Fe5PtNi6 [Cmmm] by N12 -> net moment 1.4 μB/atom
UAl<sub>2</sub> [Fd-3m, cubic] by DFT-PBEsol -> net moment 0.7 μB/atom
Mn<sub>3</sub>Ge [Pm-3m, cubic], -3% uniaxial strain along [001] by WC -> net moment 1.3 μB/atom; vs expt.: unstrained Mn3Ge (D0_22, I4/mmm): saturation moment per atom = 0.23 μB (298 K, composition Mn3.4Ge)
MnPt<sub>3</sub> [P4/mmm, tetragonal], +2.4% biaxial strain in the (001) plane by DFT-r2SCAN -> net moment 0.0 μB/atom; vs expt.: unstrained MnPt3 (Cu3Au type, Pm-3m): saturation moment per atom = 1.03 μB (77 K)
NiAlSn [F-43m, cubic], on the lattice of NiAlGe by DFT-r2SCAN -> net moment 0.0 μB/atom
Ba<sub>4</sub>CoCuSi<sub>6</sub> [Fmm2, orthorhombic] by DFT-HSE06 -> net moment 0.2 μB/atom
UAuAs<sub>2</sub> [P4/nmm, tetragonal] by PBEsol+SOC (remark: doubtful) -> net moment 0.4 μB/atom
USn<sub>3</sub> [P4/mmm, tetragonal] by DFT (LDA) -> net moment 0.0 μB/atom
NiFe [P42/mmc], started as Pmmm by DFT-PBEsol -> net moment 1.6 μB/atom; vs expt.: NiFe (alloy, Fm-3m): saturation moment per atom = 1.64 μB (magnetic induction)
Mn2Au10AlIn [I4/mmm], spins alternating (101) planes by DFT-PBEsol -> net moment 0.0 μB/atom
Mn<sub>2</sub>Au<sub>4</sub>Ag<sub>3</sub> [C2/m, monoclinic] by DFT-PBEsol -> net moment 0.9 μB/atom
Dy<sub>2</sub>Si<sub>2</sub>O<sub>7</sub> [C2/m, monoclinic] by DFT-r2SCAN -> net moment 0.9 μB/atom
V<sub>2</sub>TaNbO<sub>8</sub> [Cmm2, orthorhombic], spins ferromagnetic by DFT-HSE06 -> net moment 0.3 μB/atom
IrCo5 [P-62m], +2.4% shear strain between [1-100] and [0001] by DFT (LDA) -> net moment 1.1 μB/atom
Fe<sub>4</sub>Ga<sub>3</sub>Ge [R3, rhombohedral] by WC -> net moment 0.9 μB/atom
MnPt4Cd3 [Pmmm], on the lattice of MnPt4Zn3 by DFT-r2SCAN -> net moment 0.6 μB/atom
TaVTi<sub>2</sub>Se<sub>8</sub> [P-1, triclinic], on the lattice of TaVSn2Se8 by DFT-r2SCAN -> net moment 0.2 μB/atom
TaCo2 [Fd-3m], on the lattice of PuCo2 by rev-vdW-DF2 -> net moment 0.3 μB/atom
Mn<sub>3</sub>Sn [P6<sub>3</sub>/mmc, hexagonal], at 6 GPa by DFT (LDA) -> net moment 1.0 μB/atom
Ni [Pm-3n, cubic] by DFT-PBEsol -> net moment 0.6 μB/atom; vs expt.: Ni (Fm-3m): saturation moment per atom = 0.6 μB (bulk)
MnPtSi2 [P21] by DFT-PBEsol -> net moment 0.3 μB/atom
PuSb [Fm-3m, cubic], +2.25% biaxial strain in the (001) plane, other dimensions held by DFT-PBEsol -> net moment 2.5 μB/atom; vs expt.: unstrained PuSb (Fm-3m): net moment = 0.335 μB/atom (by magnetisation measurements)
Mn<sub>3</sub>CoPtNi<sub>7</sub> [Pmm2, orthorhombic] by DFT-PBEsol -> net moment 1.2 μB/atom
Nb<sub>2</sub>Co<sub>4</sub>Al<sub>3</sub> [P-3m1, trigonal] by DFT-PBEsol -> net moment 0.3 μB/atom